HSE06 hybrid DFT gives cubic Cr4Cu3O12Sr (Im-3) a sizes of the largest moments within atomic spheres (Cr) of 2.27 μB and a sizes of the largest moments within atomic spheres (O) of 0.11 μB. HSE06 hybrid DFT predicts that trigonal Br6KNaU (P-31c) has a sizes of the largest moments within atomic spheres (U) of 1.94 μB. HSE06 hybrid DFT predicts that hexagonal cesium copper trichloride (P6_122) has a sizes of the largest moments within atomic spheres (Cu) of 0.66 μB and a sizes of the largest moments within atomic spheres (Cl) of 0.12 μB. Experiment gives it an ordered moment of 0.58 μB (for Cu, at 4.2 K, by neutron diffraction, on a single crystal). HSE06 hybrid DFT gives monoclinic manganese(II) tetrafluoroborate (Mn(BF4)2) (C2/m) a sizes of the largest moments within atomic spheres (Mn) of 4.31 μB. HSE06 hybrid DFT gives InWOF2 (P4/mmm) a sizes of the largest moments within atomic spheres (W) of 1.33 μB. HSE06 hybrid DFT gives monoclinic AgAsO6V (C2/c) a sizes of the largest moments within atomic spheres (Ag) of 0.54 μB. HSE06 hybrid DFT predicts that KNa2MnCl6 (P1) has a sizes of the largest moments within atomic spheres (Mn) of 3.77 μB. HSE06 hybrid DFT predicts that triclinic Br8Fe2KNi (P1) has a sizes of the largest moments within atomic spheres (Fe) of 3.90 μB, a sizes of the largest moments within atomic spheres (Ni) of 1.62 μB and a sizes of the largest moments within atomic spheres (Br) of 0.16 μB. HSE06 hybrid DFT gives orthorhombic O2SbSrTe (Cmcm) a sizes of the largest moments within atomic spheres (Te) of 0.48 μB. HSE06 hybrid DFT gives trigonal Cl6InMgU (P-31c) a sizes of the largest moments within atomic spheres (U) of 2.72 μB. HSE06 hybrid DFT gives triclinic F3O3V2 (P1) a sizes of the largest moments within atomic spheres (V) of 0.69 μB and a sizes of the largest moments within atomic spheres (O) of 0.12 μB. HSE06 hybrid DFT gives tetragonal F8NaOs (P4/nmm) a sizes of the largest moments within atomic spheres (Os) of 0.51 μB. HSE06 hybrid DFT predicts that beta-copper tetraborate has a sizes of the largest moments within atomic spheres (Cu) of 0.79 μB. HSE06 hybrid DFT predicts that FeGe2 (P42/mnm) has a sizes of the largest moments within atomic spheres (Fe) of 1.56 μB. In the lab, FeGe2 (I4/mcm) shows an ordered moment of 1 μB (for Fe, 4.2 K, approximate). HSE06 hybrid DFT gives monoclinic Cl5MnTl2 (Cm) a sizes of the largest moments within atomic spheres (Mn) of 3.68 μB. HSE06 hybrid DFT predicts that monoclinic Cu2In2O5 (P2/c) has a sizes of the largest moments within atomic spheres (Cu) of 0.72 μB and a sizes of the largest moments within atomic spheres (O) of 0.14 μB.